HSE predicts that Ba4SbAsO [I4mm] has a computed band gap of 1.20 eV. r2SCAN+rVV10 gives BaZnSb2 [I4/mmm] a mean Bader charge (Ba) of 1.27 e, a mean Bader charge (Zn) of 0.31 e and a mean Bader charge (Sb) of -0.79 e. r²SCAN gives Hf6CuAs2 [P-62m] a shear modulus of 78.4 GPa, a Young's modulus of 199 GPa, a Poisson ratio of 0.27, a density of 12.5 g/cm³, a hydrostatic bulk modulus of 141 GPa and a universal anisotropy index of 0.32. r²SCAN predicts that NbCo6Al5 [Cmmm] has a nearest neighbours (Co–Al) of 2.48 Å and a nearest neighbours (Nb–Co) of 2.51 Å. r²SCAN predicts that CoNiIr2 [I-4m2] has a largest spin moment within a sphere of 1.89 μB. r²SCAN gives Ca3Ga2Si2 [C2/m] an absorption of a small sphere in water (400 to 700 nm) of 14 μm²/μm³ and an absorption of a small sphere in water (700 to 1350 nm) of 6.5 μm²/μm³. r2SCAN+U gives CaFeTeO6 [P-31c] a bulk modulus of 107 GPa. r²SCAN gives ScMg2CSb [P4/mmm] a colour CIELAB (L*) of 73, a colour CIELAB (a*) of -1, a colour CIELAB (b*) of -3 and a colour CIELAB (C*) of 3. When YSe (Fm-3m) is measured, the volume is 23.76 Å³/atom (diffraction). r²SCAN gives YSe [P-6m2] a volume of 24.6 Å³ per atom. r²SCAN predicts that Zr3NiIrPdAl3 [P-6] has a permittivity at 633 nm (ε1) of 6.1 and a permittivity at 633 nm (ε2) of 26. r²SCAN gives ScZrB24 [R-3m] a width of hyperbolic range of 0.00 eV and a mean interband ε2 from 800 to 2500 nm of 12. r2SCAN+rVV10 gives KAg2Br3 [Pmmn] a nearest neighbours (Ag–Br) of 2.66 Å and a nearest neighbours (K–Br) of 3.16 Å. r²SCAN predicts that AlPaVO6 [P312] has a formation energy of -3.27 eV per atom. r2SCAN+rVV10 gives SrCa3Br8 [R-3m] an electron density of states mass of 1.4 m_e, an effective density of conduction states at 300 K of 4e+19 per cm³, a distance to the next conduction band of 0.00 eV, a hole mass of 1.2 m_e, a hole density of states mass of 1.4 m_e and an effective density of valence states at 300 K of 4.1e+19 per cm³. r²SCAN predicts that scandium trialuminide [P6_3/mmc] has a mean Bader charge (Sc) of 1.31 e and a mean Bader charge (Al) of -0.44 e. r²SCAN gives CaMg4Ag [Pmma] a shear modulus of 19.4 GPa, a Young's modulus of 49.9 GPa, a Poisson ratio of 0.28, a density of 2.77 g/cm³, a hydrostatic bulk modulus of 38.7 GPa and a universal anisotropy index of 2.2.